Within PET-OMAD-S (machine-learned potential), rhombohedral Ga<sub>3</sub>InP<sub>3</sub>As (R3m, rhombohedral) (same cell size and shape as InGa<sub>3</sub>P<sub>3</sub>Sb) (remark: without LO-TO splitting) is found to have a highest zone-center phonon of 333 cm-1.
Within PET-OMAD-S (machine-learned potential), cubic CuRhZrSc (F-43m, cubic) ((001) in-plane biaxial strain of +1.5%) (remark: without LO-TO splitting) is found to have a highest zone-center phonon of 241 cm-1.
Within HSE06, monoclinic TlNa<sub>2</sub>KBrCl<sub>3</sub> (Pm, monoclinic) (remark: without LO-TO splitting) is found to have a highest zone-center phonon of 166 cm-1.
TiPtNiZn (I-4m2) was studied in vdW-DF-cx (remark: without LO-TO splitting), where its highest zone-center phonon equals 280 cm-1.
tetragonal Bi<sub>2</sub>CuLa (P4/nmm, tetragonal) was studied in HSE06 (remark: without LO-TO splitting), where its highest zone-center phonon equals 139 cm-1.
Within HSE06, monoclinic Al<sub>3</sub>InAsSb<sub>3</sub> (Cm, monoclinic) ((001) in-plane biaxial strain of +2%) (remark: without LO-TO splitting) is found to have a highest zone-center phonon of 333 cm-1.
Within PBEsol, monoclinic InAl<sub>3</sub>S<sub>6</sub> (Cm, monoclinic) ((001) plane strained biaxially by +3%, remaining dimensions unchanged) (remark: without LO-TO splitting) is found to have a highest zone-center phonon of 496 cm-1.
Within r²SCAN, orthorhombic Al<sub>2</sub>Co<sub>2</sub>SiGe (Imma, orthorhombic) (remark: without LO-TO splitting) is found to have a highest zone-center phonon of 423 cm-1.
MgIn2Se4 (I-42m) (+1.6% biaxial strain in the (110) plane) was studied in r²SCAN (remark: without LO-TO splitting), where its highest zone-center phonon equals 273 cm-1.
Within r²SCAN, BaCaBi2O4I2 (Amm2) (remark: without LO-TO splitting) is found to have a highest zone-center phonon of 536 cm-1.
Within PET-OMat-S (machine-learned potential), tetragonal Ru<sub>3</sub>V<sub>2</sub> (I4/mmm, tetragonal) (remark: without LO-TO splitting) is found to have a highest zone-center phonon of 304 cm-1.
Within PET-OMat-S (machine-learned potential), IrPtGe (F-43m) (remark: without LO-TO splitting) is found to have a highest zone-center phonon of 234 cm-1.
monoclinic Al2AsBiTe4 (#10) was studied in r²SCAN (remark: without LO-TO splitting), where its highest zone-center phonon equals 263 cm-1.
trigonal Sn<sub>2</sub>AuCo<sub>2</sub> (P3m1, trigonal) (pressurized to 3 GPa) was studied in HSE06 (remark: doubtful; without LO-TO splitting), where its highest zone-center phonon equals 224 cm-1.
Within GFN1-xTB (tight binding), trigonal CV<sub>2</sub> (P-3m1, trigonal) (remark: without LO-TO splitting) is found to have a highest zone-center phonon of 424 cm-1.
Within PBEsol, cubic Ti<sub>2</sub>MgO<sub>4</sub> (Fd-3m, cubic) (uniaxial strain ∥ [001]: +2%) (remark: without LO-TO splitting) is found to have a highest zone-center phonon of 640 cm-1.
Within r²SCAN+rVV10, rhombohedral Zn<sub>2</sub>Pb<sub>3</sub>Te<sub>5</sub> (R3m, rhombohedral) (remark: without LO-TO splitting) is found to have a highest zone-center phonon of 193 cm-1.
Within MACE-MPA-0 (machine-learned potential), orthorhombic AuRb<sub>4</sub>Cl<sub>3</sub> (Cmmm, orthorhombic) (remark: without LO-TO splitting) is found to have a highest zone-center phonon of 125 cm-1.
alpha-PbO2-type GeO2 (Pbcn) (+5.4% shear strain between [001] and [010]) was studied in PET-OMAD-S (machine-learned potential) (remark: without LO-TO splitting), where its highest zone-center phonon equals 786 cm-1. Experiment gives unstrained GeO2 (rutile-type, P42/mnm) a highest zone-centre phonon of 873 cm⁻¹ (300 K, micro-Raman spectroscopy).
SrCa2SSe2 (Immm) (-3.6% biaxial strain in the (001) plane) was studied in LDA (remark: without LO-TO splitting), where its highest zone-center phonon equals 288 cm-1.
CdHfN2 (I-42d) (on the lattice of ZnHfN2) was studied in r²SCAN (remark: without LO-TO splitting), where its highest zone-center phonon equals 860 cm-1.
orthorhombic AgPdNb<sub>4</sub> (Cmmm, orthorhombic) was studied in r²SCAN (remark: without LO-TO splitting), where its highest zone-center phonon equals 249 cm-1.
rhombohedral HgPb<sub>4</sub>S<sub>5</sub> (R-3m, rhombohedral) was studied in revPBE0 (remark: without LO-TO splitting), where its highest zone-center phonon equals 242 cm-1.
VTi2SiC4 (P3m1) (-1.5% uniaxial strain along [11-20]) was studied in PBEsol (remark: without LO-TO splitting), where its highest zone-center phonon equals 781 cm-1.